Calculated properties

| crystal | space group | case | functional | remark | maximum zone-center phonon frequency (no LO-TO splitting) [cm-1] | expt. |
|---|---|---|---|---|---|---|
| Si3 Sn1 | P3m1, No. 156 | at a pressure of 1 GPa | PET-OMat-S (machine-learned potential) | without LO-TO splitting | 451 | - |
| ReO3-type tungstia | - | ε_[001] = -2%, uniaxial | MACE-MPA-0 (machine-learned potential) | without LO-TO splitting | 659 | - |
| Br1 Cd1 S2 Sb1 | C2/m, No. 12 | - | r2SCAN | without LO-TO splitting | 325 | - |
| Al5 As4 P1 | R3m, No. 160 | - | PBEsol | without LO-TO splitting | 434 | - |
| t-zirconium(IV) oxide | - | uniaxially strained by +2% along [001], zero transverse strain | CHGNet 0.3.0 (machine-learned potential) | without LO-TO splitting | 561 | unstrained ZrO2 (tetragonal, P42/nmc): highest zone-centre phonon = 648 cm⁻¹ (powder, Raman spectroscopy) |
| PdCoNi6 | P4/mmm | - | MACE-MPA-0 (machine-learned potential) | without LO-TO splitting | 255 | - |
| MnB<sub>2</sub> (manganese diboride) | P6/mmm, No. 191 | under biaxial strain of -1.2% in the (11-20) plane | r2SCAN | not the ground state; doubtful; without LO-TO splitting | 704 | - |
| hexagonal close-packed elemental rhodium | - | ε_[11-20] = +1.6%, uniaxial | MEAM (force field) | without LO-TO splitting | 319 | - |
| Cd2Zn2Se2TeS | P3m1 | - | r2SCAN | without LO-TO splitting | 307 | - |
| Al4 As4 Bi1 Ga1 | R3m, No. 160 | - | GFN1-xTB (tight binding) | without LO-TO splitting | 320 | - |
| Cd3 Hg1 Te5 Zn1 | Cm, No. 8 | - | r2SCAN | without LO-TO splitting | 171 | - |
| Ir1 Li1 Zn2 | Fm-3m, No. 225 | - | r2SCAN | without LO-TO splitting | 384 | - |
| rock-salt stannous telluride | Fm-3m, No. 225 | under biaxial strain of +2.25% in the (0001) plane | PBEsol | without LO-TO splitting | 39 | unstrained SnTe (rock salt, Fm-3m): zone-centre TO phonon = 3.2 meV (4 K) |
| scacchite (manganous chloride) | - | - | LDA | not the ground state; without LO-TO splitting | 264 | highest zone-centre phonon = 234.5 cm⁻¹ (298 K, A1g mode, Raman) |
| Hf1 Pt1 Si1 | F-43m, No. 216 | under biaxial strain of -1% in the (110) plane | PBE | without LO-TO splitting | 263 | - |
| Ge1 O4 Si1 | C2, No. 5 | - | SevenNet-l3i5 (machine-learned potential) | without LO-TO splitting | 1124 | - |